First-principles data

compound & symmetry & case & method & remark & result & experiment \\
\hline
Sn$_{3}$S$_{5}$Se & #156 & 0.5 GPa & PBE+D3(BJ) & - & volume 22.6 Å³/atom & - \\
FeNi & #221 & - & r2SCAN & doubtful & mean Fermi velocity 2.993 10⁵ m/s & - \\
Mn$_{2}$NiCuSb$_{2}$ & #160 & +1.6% [0001] uniaxial strain & PBEsol & - & lattice constant a 4.159 Å; lattice constant c 20.81 Å; density 7.602 g/cm³; mean distance to the nearest neighbour 2.541 Å; shortest distance from Sb to its first shell of neighbours 2.539 Å; longest distance from Sb to its first shell of neighbours 2.942 Å & - \\
BeCd$_{2}$Te$_{3}$ & #156 & - & PBEsol & - & elastic constant C33 90.20 GPa; elastic constant C44 15.29 GPa; Poisson's ratio (Hill average) 0.330; longitudinal speed of sound in a polycrystal 3.458 km/s; transverse speed of sound in a polycrystal 1.740 km/s; elastic Debye temperature 186.8 K & - \\
Ge$_{5}$Si$_{11}$ & #6 & -1% biaxial strain parallel to (001) & PBE+rVV10L & - & hole mass (harmonic mean over directions) 0.175 m_e & - \\
Fe$_{5}$Co$_{3}$Ni$_{2}$ & #65 & - & MACE-MPA-0 (machine-learned potential) & doubtful: it relaxed to a cell whose proportions differ from the given one's by over 8% & formation energy -0.01 eV/atom & - \\
RbKCa$_{2}$F$_{6}$ & #225 & +2% [001] uniaxial strain & PET-OMat-S (machine-learned potential) & - & energy relative to the unstrained cell 1.995 meV/atom; uniaxial stress, positive in tension 1.705 GPa & - \\
hexagonal InN & - & - & PBEsol & without LO-TO splitting & highest zone-center phonon 560 cm-1 & InN (F-43m): highest zone-centre phonon = 457 cm⁻¹ (film, Raman scattering) \\
Cs$_{2}$Fe$_{4}$GeO$_{9}$ & #5 & - & r2SCAN & - & largest spin moment on one atom 3.900 μB & - \\
Fe2PtPd & Pmm2 & spins alternating (010) planes & PBEsol & - & volume 13.2 Å³/atom & - \\
GeF$_{2}$ & #19 & - & GLLB-SC & - & hole mass (harmonic mean over directions) 1.977 m_e & - \\
Mg$_{2}$PI & #156 & - & rSCAN & - & formation energy -0.82 eV/atom & - \\
Al$_{4}$TeSe$_{2}$S & - & 2D sheet & r2SCAN & - & hole mass (harmonic mean over directions) 0.252 m_e & - \\
BN & - & sheet & PET-MAD-S 1.6+D3(BJ) (machine-learned potential) & - & mean in-plane Young's modulus of the sheet 247.3 N/m & - \\
SrHfO$_{3}$ & #99 & - & PBEsol & - & volume 14.0 Å³/atom & - \\
LaPtAl$_{3}$ & #107 & - & PET-MAD-S 1.6 (machine-learned potential) & - & shear modulus (Hill average) 37.61 GPa; Young's modulus (Hill average) 97.55 GPa; elastic constant C11 131.5 GPa; elastic constant C12 37.21 GPa; elastic constant C13 64.39 GPa; elastic constant C33 129.4 GPa & - \\
SnGe$_{3}$Si$_{2}$N$_{8}$ & #6 & -0.5% [100] uniaxial strain & PBEsol & - & energy relative to the unstrained cell 0.194 meV/atom; uniaxial stress, positive in tension -0.877 GPa & - \\
Ta$_{2}$TiC$_{3}$ & #71 & -0.5% biaxial strain parallel to (010) & PBE & - & volume 10.8 Å³/atom & - \\
LiInHf$_{2}$O$_{6}$ & #146 & - & PBEsol & - & volume 12.0 Å³/atom & - \\
Cr5Te8 & P-3m1 & at 2 GPa & LDA & - & volume 22.5 Å³/atom & - \\
Pd$_{3}$P$_{2}$S$_{8}$ & #164 & -1.5% biaxial (0001) strain at constant perpendicular cell length & PBE+D3(BJ) & - & mean distance to the nearest neighbour 2.110 Å; shortest distance from P to its first shell of neighbours 1.914 Å; longest distance from P to its first shell of neighbours 2.122 Å & - \\
SnSi$_{2}$O$_{6}$ & #5 & - & rVV10 & - & hole mass (harmonic mean over directions) 2.900 m_e & - \\
HfNb$_{2}$N$_{3}$ & #123 & 4.5 GPa & PBEsol & - & volume 10.6 Å³/atom & - \\
epsilon-Fe2N-type W$_{2}$C & - & - & PW91 & doubtful: it includes the strain energy of another functional's geometry & formation energy -0.05 eV/atom & W2C (phase not stated): formation enthalpy = -6.3 kcal/mol, or -0.0911 eV/atom (298 K, combustion calorimetry) \\